DFT results

| crystal | symmetry | case | functional | remark | theoretical bandgap energy [eV] | expt. |
|---|---|---|---|---|---|---|
| HfZrO4 | Pc, no. 7 | +3% equibiaxial strain in (001) | GLLB-SC | - | 6.61 | - |
| Na3SbSeS3 | R3m | -2.25% biaxial strain in the (0001) plane | r²SCAN | - | 2.13 | - |
| TaNbN2 | Pc | - | SCAN | - | 0.65 | - |
| La2AlAs3 | P-6m2, no. 187 | at a pressure of 1.5 GPa | PBE+D3(BJ) | - | 0.00 | - |
| AlTaO4 | P-4m2 | at 8 GPa | r²SCANh | - | 4.35 | - |
| RbAu | Pm-3m, no. 221 | constrained to the CsAu lattice | PBEsol+SOC | - | 0.32 | - |
| MnNiP | P-62m | +3% biaxial strain in the (0001) plane, other dimensions held | RPBE | - | 0.00 | - |
| PdNi3Ge4 | Pm, no. 6 | -2.4% equibiaxial strain in (010) | GGA-PBEsol | - | 0.00 | - |
| HfWO5 | I4mm, no. 107 | at a pressure of 20 GPa | GGA-PBE | - | 1.44 | - |
| Na3TaNb2O9 | Cmmm | - | HSE06@PBE | - | 3.69 | - |
| Ti2SnO6 | C222 | - | GW (G0W0@PBEsol) | - | 5.57 | - |
| Sn2Ge2SeTe3 | Cm, no. 8 | +1.6% [001] uniaxial strain, lateral dimensions fixed | HSE06@PBE | - | 0.64 | - |
| Fe2AlB2 | Cmmm | +1% biaxial strain in the (100) plane, other dimensions held | GGA-PBE | - | 0.00 | unstrained Fe2AlB2 (Cmmm): band gap 0 eV (metallic, no gap) |
| YAgZnP2 | P3m1, no. 156 | - | SCAN | - | 0.57 | - |
| ilmenite-type NaNbO3 | - | +1% [11-20] uniaxial strain | vdW-DF-C09 | - | 3.92 | unstrained NaNbO3 (Pbcm): band gap 3.4 eV (photoconductivity) |
| TiWN2 | P3m1, no. 156 | - | MS2 | - | 0.00 | - |
| Hg2SeTe | P-4m2, no. 115 | - | B3LYP | - | 0.00 | - |
| wurtzite GaP | P63mc, no. 186 | - | GW (G0W0@PBE) | - | 2.12 | GaP (P63mc): band gap 2.19 eV (nanostructure, film, 10 K, photoluminescence excitation) |
| LaNi2As2 | I4/mmm | - | GGA-PBEsol | - | 0.00 | - |
| MnTe | F-43m | at 3 GPa | r²SCAN | - | 0.37 | MnTe (zincblende, F-43m): band gap 3.2 eV (film, metastable, MBE-grown) |
| GeSi3O8 | C2, no. 5 | - | HSE | - | 6.74 | - |
| W4S3Se5 | Cm, no. 8 | Cm-ordered, unlike-pair fraction 45% | GFN1-xTB (tight binding) | - | 1.46 | - |
| LaAlTa2S8 | Cm, no. 8 | -3% equibiaxial strain in (001) | GGA-PBE | - | 0.89 | - |
| CdZnSn2O6 | R3, no. 146 | - | r²SCAN | - | 1.92 | - |
| TaW3Mo2N6 | P3m1 | -1.6% biaxial strain in the (0001) plane | r²SCAN | - | 0.00 | - |
| Ga3SbBi2 | P3m1, no. 156 | constrained to the In3SbBi2 lattice | LAK | - | 0.00 | - |
| smithsonite (ZnCO3) | - | +1.5% equibiaxial strain in (10-10) | HSE06@PBE | - | 5.51 | - |
| Nb2B | P-3m1, no. 164 | - | r²SCAN | - | 0.00 | - |
| SnSi7 | P-4m2, no. 115 | constrained to the GeSi7 lattice | HSE | doubtful: the step to a band edge, which was taken from another method's bands, may not hold here | 0.76 | - |
| Cr2OSI2 | Pmm2 | at 1 GPa | rev-vdW-DF2 | doubtful: the gap is so narrow that the bands may be crossed or inverted | 0.05 | - |
| W4MoN5 | P-6m2 | - | r²SCAN+rVV10 | - | 0.00 | - |
| Ru2Co3Si10 | I4/mmm | - | SCAN | - | 0.00 | - |